DFT results

MACE-MPA-0 (machine-learned potential) predicts that Pd2InAl3 (Fmm2) (-1% biaxial strain in the (100) plane) has a V/N of 17.0 Å³ per atom.
In experiments on SiO2 (P6222), the volume is 13.23 Å³/atom (diffraction). PBEsol+D3(BJ) predicts that high quartz (silicon dioxide) has a V/N of 13.7 Å³ per atom.
DFT-LDA gives trigonal YScGaN$_3$ (P3m1, trigonal) a single-crystal elastic constant C13 of 111.2 GPa, a single-crystal elastic constant C33 of 396.9 GPa and a single-crystal elastic constant C44 of 86.18 GPa.
GFN1-xTB (tight binding) predicts that rhombohedral ordered Zr$_{0.25}$Ti$_{0.75}$N (R$\bar{3}$m, rhombohedral) (+1.6% (0001) biaxial strain, out-of-plane dimension fixed) has an E(ε) − E(0) of 9.143 meV/atom and a direction-averaged in-plane stress σ$_{ip}$ (positive for tension) of 8.133 GPa.
r2SCAN meta-GGA predicts that monoclinic ordered Si$_{0.5}$Sn$_{0.5}$ (Cm, monoclinic) has an average distance from the Sn site to its 4 nearest neighbors of 2.656 Å.
PBE+rVV10L predicts that NiMnSSe (R3m) has a net spin moment of 0.00 Bohr magnetons per atom.
TPSS gives a two-dimensional (2D) nanosheet of Bi$_2$As$_2$SeS$_3$Te$_2$ (remark: doubtful) a conduction band minimum below the vacuum level of 4.91 eV.
DFT (PBEsol) gives rhombohedral LiNbO$_3$ (LN) (R3m, rhombohedral) a wavenumber of the lowest-lying optical phonon at the Brillouin zone centre (negative if imaginary) of 142.0 cm-1.